## ThNi5Si3(1 0 0) slab (space group Pnma), ISPIN = 1
r2SCAN meta-GGA results
surface energy: 1.83 J/m^2

## C3AsN3F8 (space group C2/c)
r2SCAN+rVV10 results
calculated direct gap E_g^dir: 4.92 eV

## pyrite-type SiN2
r2SCAN meta-GGA results
shear modulus μ: 369 GPa
Young's modulus (Y): 820 GPa

## ZnMnSnO4 (space group P4122)
r2SCAN+U results
shear modulus μ: 62 GPa
Young's modulus (Y): 165 GPa

## Zn2SiS4 (space group I-42m)
HSE06 hybrid DFT results
net magnetic moment μ: 0.00 Bohr magnetons per atom

## AuSn2 (space group Pbca)
r2SCAN meta-GGA results
cell volume per atom: 24.6 Å3/atom
experiment: volume = 23.72 Å³/atom (diffraction)

## γ-tantalum oxynitride, Cl_i
the study of a defect (r2SCAN, against HSE06's band edges) results
defect formation energy at mid-gap under the most favorable growth conditions: 2.27 eV
mid-gap formation enthalpy ΔH_f of the Cl interstitial (Δμ_Cl = 0 relative to the element): 0.67 eV

## Bi3SbTe6 (space group R-3m), O_i
the study of a defect (r2SCAN+rVV10, against HSE06's band edges) results
defect formation energy at mid-gap under the most favorable growth conditions: 1.41 eV
energy to form the interstitial from its elemental reservoir at a mid-gap Fermi level: -0.78 eV

## LuBiO2 (space group R-3m), P_i
r2SCAN meta-GGA results
P–host binding energy for a single guest atom: -2.51 eV
relaxation volume of one P interstitial: 16.3 Å3
change in the cell's net magnetic moment due to a single phosphorus interstitial: 0.00 μ_B

## CaHf3N4(0 2 1) slab (space group Cmmm)
RPBE results
remark: on (021), O next to Hf, H to N
E_ads(dissociated H2O, adjacent fragments, RPBE): -1.12 eV

## Sc2SbS (space group R-3m)
DFT (PBEsol) results
bulk modulus: 88 GPa

## ThCr2Si2-type SmIr2Si2
r2SCAN, from the Fermi surface results
directionally averaged Drude plasma energy: 4.46 eV

## PbCu16Hg7Ge8S32 (space group Cm)
r2SCANh results
net magnetic moment μ: 0.00 Bohr magnetons per atom

## MgZr2O5 (space group Cmcm)
DFT (PBEsol) results
volumetric mass density: 4.45 g cm⁻³
ΔE vs. competing phases: 54 meV atom⁻¹

## Pt9Zn2Sb (space group P4/mmm), N_i
r2SCAN meta-GGA results
N–host binding energy for a single guest atom: -2.41 eV
relaxation volume of one N interstitial: 11.8 Å3
change in the cell's net magnetic moment due to a single nitrogen interstitial: 0.00 μ_B

## Cu32Hg15CrO64 (space group I-4)
r2SCAN+U results
cell volume per atom: 10.9 Å3/atom